Computed values

FeGe (iron germanide) (I-4m2)
functional: r2SCAN meta-GGA
cell volume per atom: 15.2 A^3/atom
lab value: FeGe (P213): volume 12.89 Å³/atom (diffraction)

Ni2Si3B (R3m)
functional: r2SCAN meta-GGA
cell volume per atom: 11.7 A^3/atom

lepidocrocite-type vanadium oxyhydroxide (Cmc21)
functional: DFT (PBE)
cell volume per atom: 8.8 A^3/atom

BaCaCl4 (C2/c)
functional: r2SCAN+rVV10
cell volume per atom: 29.8 A^3/atom

MgSnP2 (I-42d)
functional: r2SCAN meta-GGA
cell volume per atom: 25.0 A^3/atom

Li2TiCl4 (Imma)
functional: r2SCAN+U+rVV10
cell volume per atom: 20.3 A^3/atom

KW2O6 (P4/mmm)
functional: r2SCAN meta-GGA
cell volume per atom: 12.8 A^3/atom

LiIn (Fd-3m)
functional: DFT (PBE)
cell volume per atom: 20.5 A^3/atom
lab value: volume 19.53 Å³/atom (diffraction)

Al2NiAc (Cmcm)
functional: r2SCAN meta-GGA
cell volume per atom: 21.2 A^3/atom

hexagonal gallium telluride
functional: r2SCAN+rVV10
cell volume per atom: 30.4 A^3/atom
lab value: GaTe (C2/m): volume 29.94 Å³/atom (diffraction)

CdMnS2 (R3m)
functional: r2SCAN+rVV10
cell volume per atom: 23.1 A^3/atom

AlHF2 (Ima2)
functional: r2SCAN meta-GGA
cell volume per atom: 10.7 A^3/atom

Cu3K4F8 (I4/mmm)
functional: r2SCAN meta-GGA
cell volume per atom: 16.7 A^3/atom

BaPbTeO6 (P312)
functional: r2SCAN meta-GGA
cell volume per atom: 16.6 A^3/atom

Ni2VSb3 (Cmcm)
functional: r2SCAN+rVV10
cell volume per atom: 18.1 A^3/atom

Ir3TiTe6 (P-31c)
functional: r2SCAN meta-GGA
cell volume per atom: 24.0 A^3/atom